Crystal & Symmetry & Case & Method & Remark & Result & experimental value \\
\hline
wurtzite AlN & P63mc & - & SevenNet-0 (machine-learned potential) & - & VRH shear modulus G 101.5 GPa; E_VRH 259.4 GPa; C11 343.0 GPa; C12 147.8 GPa; C13 110.5 GPa; C33 325.9 GPa & shear modulus 137 GPa (ceramic, 298 K, hot-pressed), Young's modulus 345 GPa (hexagonal), C11 411 GPa (wurtzite, single crystal, Brillouin scattering), C12 149 GPa (wurtzite, 298 K), C13 100 GPa, C33 390 GPa (wurtzite, 300 K) \\
rhombohedral BaCs4Br6 & R-3c & [11-20] axis strained uniaxially by +3.6% & DFT-r2SCAN & doubtful & hole effective mass mh* harmonically averaged over directions 2.257 m₀ & - \\
monoclinic Al4Ga4As7Sb & Pm & [001] axis strained uniaxially by -3% & DFT-PBEsol & - & volume 23.1 Å3/atom & - \\
rhombohedral Hg6ZnMgSeSTe6 & R3m & ε_biax = +0.75% in the (0001) plane & DFT-PBEsol & - & volume 31.8 Å3/atom & - \\
monoclinic Zn2CdMgO4 & Pm & - & PBE+D3 & - & hole effective mass mh* harmonically averaged over directions 0.542 m₀ & - \\
Pt2Pd2GeSi3 & Pm & -0.8% biaxial strain in the (001) plane & DFT-PBEsol & - & unit-cell parameter a 5.555 angstrom; b-axis length 3.549 angstrom; cell parameter along the c axis 6.065 angstrom; density 10.55 g/cc; mean nearest-neighbour (NN) spacing 2.428 angstrom; smallest first-neighbour distance of germanium 2.473 angstrom & - \\
ScInO3 & R-3 & - & DFT-PBEsol & - & bulk modulus 139 GPa & - \\
orthorhombic GaInPAs & Pmm2 & - & GW (G0W0@PBE) & - & computed minimum direct band gap 0.974 eV & - \\
TiO2-II & Pbcn & ε_biax = -3% in the (010) plane & GFN1-xTB (tight binding) & - & volume 8.9 Å3/atom & unstrained TiO2 (P42/mnm): volume 10.41 Å³/atom (diffraction) \\
wurtzite InSb & P6_3mc & ε_biax = -0.8% in the (0001) plane & DFT-PBE & without LO-TO splitting & maximum zone-center phonon frequency (no LO-TO splitting) 169 cm⁻¹ & unstrained InSb (F-43m): highest zone-centre phonon 184.8 cm⁻¹ \\
Ba3SeTe2 & P-6m2 & - & GLLB-SC & - & conduction-band effective mass 0.54 m₀ & - \\
zinc-blende CdS & - & [111] axis strained uniaxially by +0.75% & Stillinger-Weber (force field) & - & volume 24.9 Å3/atom & unstrained CdS (F-43m): volume 24.81 Å³/atom (diffraction) \\
InC & Fm-3m & on the lattice of InN & SevenNet-l3i5 (machine-learned potential) & - & polycrystalline P-wave velocity 5.688 km s⁻¹; transverse sound velocity vt of the polycrystalline aggregate 2.280 km s⁻¹; θD from the mean sound velocity 326.4 K & - \\
monoclinic SnGeSi2O8 & Pm & - & DFT-PBEsol & - & hole effective mass mh* harmonically averaged over directions 1.371 m₀ & - \\
Ti3Se5S & - & sheet, +1.5% biaxial strain in its plane & PET-MAD-S 1.6 (machine-learned potential) & - & E_strained − E_unstrained 4.234 meV atom⁻¹; mean in-plane stress (σxx + σyy)/2 (negative in compression) 1.233 N/m & - \\
trigonal GaInN2 & P3m1 & [1-100] axis strained uniaxially by -1.5% & DFT-PBEsol & - & avg. transverse strain εT 0.416 % & - \\
trigonal Al2Se3 & P-3m1 & [1-100] axis strained uniaxially by +1.6% & r2SCAN+D4 & - & computed minimum direct band gap 1.386 eV & unstrained Al2Se3 (wurtzite, P63mc): band gap 3.1 eV (298 K) \\
rhombohedral ZnGeN2 & R3m & [0001] axis strained uniaxially by -2% & PET-OMAD-S+D3(BJ) (machine-learned potential) & - & volume 11.1 Å3/atom & unstrained ZnGeN2 (Pna21): volume 11.40 Å³/atom (diffraction) \\
In2GaAlAs4 & Pmm2 & on the lattice of In2GaAlSb4 & DFT-PBE & - & bulk modulus 15 GPa & - \\
hexagonal MoVSe4 & P-6m2 & constrained to the NbMoSe4 lattice & DFT-PBE & - & DOS near EF (about ±0.2 eV) 0.188 states/eV per atom; spin polarization P close to the Fermi level -44.92 %; largest atomic spin magnetic moment 1.194 Bohr magnetons & - \\
orthorhombic PbSe & Cmcm & [100] axis strained uniaxially by +1.2% & DFT (LDA) & - & E_strained − E_unstrained 0.663 meV atom⁻¹; uniaxial stress σ (positive in tension) 0.648 GPa & - \\
NbN & Fm-3m & - & DFT-r2SCAN & doubtful & DOS at EF 0.412 states/eV per atom & - \\
rhombohedral Ga3AlO6 & R3 & - & DFT-PBE & - & enthalpy of formation -2.09 eV per atom & - \\
tetragonal CdMn5S & P4/mmm & - & DFT-PBEsol & - & DOS near EF (about ±0.4 eV) 0.805 states/eV per atom; largest atomic spin magnetic moment 3.077 Bohr magnetons & - \\
Na2O & Pn-3m & - & MACE-MPA-0 (machine-learned potential) & - & volume 21.1 Å3/atom & Na2O (Fm-3m): volume 14.25 Å³/atom (diffraction) \\
MnLi & Pm-3m & - & DFT-r2SCAN & doubtful: it includes the strain energy of another functional's geometry & enthalpy of formation 0.24 eV per atom & - \\
cubic Cs2GeCl6 & Fm-3m & (001)-plane biaxial strain: -2.25%, cell clamped out of plane & PET-MAD-S 1.6 (machine-learned potential) & - & E_strained − E_unstrained 3.064 meV atom⁻¹; mean in-plane stress σ∥ (positive = tensile) -0.738 GPa & - \\
Ni2In-type Co2Ge & - & - & DFT (LDA) & - & DOS near EF (about ±0.2 eV) 1.086 states/eV per atom & - \\
InGaAl2N4 & Pm & - & DFT-r2SCAN & - & unit-cell parameter a 5.242 angstrom; b-axis length 3.214 angstrom; cell parameter along the c axis 11.22 angstrom; density 5.173 g/cc; mean nearest-neighbour (NN) spacing 1.920 angstrom; conventional unit cell angle β 90.05 degrees & - \\
rhombohedral LaSc3O6 & R3 & - & DFT-PBE & - & computed band-gap energy 4.20 eV & - \\
FeSi-type OsSi & P213 & -1% biaxial strain in the (111) plane & DFT-r2SCAN & - & E_strained − E_unstrained 4.325 meV atom⁻¹; mean in-plane stress σ∥ (positive = tensile) -5.178 GPa & - \\
KLaSi4 & Pmmm & - & MACE-MPA-0 (machine-learned potential) & without LO-TO splitting & maximum zone-center phonon frequency (no LO-TO splitting) 384 cm⁻¹ & - \\